Computed values

compound & symmetry & system & functional & result & observed \\
\hline
wurtzite beryllium sulfide & - & - & HSE06 & theoretical smallest direct gap 6.241 eV & - \\
InGa3P2Sb2 & Amm2 & on the lattice of InGa3P2As2 & sX-LDA & theoretical smallest direct gap 0.330 eV & - \\
Al$_{2}$InN$_{3}$ & P-3m1, no. 164 & under uniaxial strain of +3% in the [1-100] direction & GLLB-SC & theoretical smallest direct gap 4.081 eV & - \\
CaLiP & P-62m, no. 189 & - & CAM-B3LYP & theoretical smallest direct gap 5.095 eV & - \\
GaAgFr$_{2}$F$_{6}$ & Fm-3m, no. 225 & (111) plane strained biaxially by -1.5% & PBEsol & theoretical smallest direct gap 2.486 eV & - \\
Ba2Ag5LaSe5S & Cm & +1% biaxial strain in the (010) plane, other dimensions held & PBEsol & theoretical smallest direct gap 1.132 eV & - \\
ordered Mg$_{0.5}$Zn$_{0.5}$O & P4/mmm, no. 123 & at p = 10 GPa & HSE06 & theoretical smallest direct gap 5.044 eV & Mg0.5Zn0.5O (alloy, P63mc): band gap 4.5 eV (film) \\
GaHgI$_{4}$ & P-1, no. 2 & - & HSE06+D3(BJ) & theoretical smallest direct gap 2.922 eV; Hill-averaged shear modulus G$_{H}$ 7.88 GPa; Hill-averaged Young's modulus 19.73 GPa; polycrystalline Poisson's ratio ν (Hill average) 0.252 & - \\
HgCd$_{5}$Te$_{6}$ & P31m, no. 157 & - & HSE06 & theoretical smallest direct gap 1.257 eV & - \\
TlLiCl$_{2}$ & Cmcm, no. 63 & - & HSE06 & theoretical smallest direct gap 4.672 eV & - \\
TlCsO$_{2}$ & R-3m, no. 166 & -2.25% (0001) biaxial strain, out-of-plane dimension fixed & HSE06 & theoretical smallest direct gap 2.533 eV & - \\
MgCa$_{4}$Te$_{5}$ & Immm, no. 71 & (001) plane strained biaxially by +1% & HISS & theoretical smallest direct gap 2.963 eV & - \\
ordered Si$_{0.5}$Ge$_{0.1}$Sn$_{0.4}$ & I-4m2, no. 119 & - & PBEsol0+SOC & theoretical smallest direct gap 1.276 eV & - \\
CaO2 & C2/c & -3% biaxial strain in the (001) plane & GW (G0W0 from r2SCAN) & theoretical smallest direct gap 6.237 eV & - \\
ordered Si$_{0.5}$Ge$_{0.5}$ & R-3m, no. 166 & (0001) plane strained biaxially by +0.75% & LDA & theoretical smallest direct gap 0.286 eV & - \\
MgZnPb2Br8 & C2/m & -3% uniaxial strain along [010] & rVV10 & theoretical smallest direct gap 2.700 eV & - \\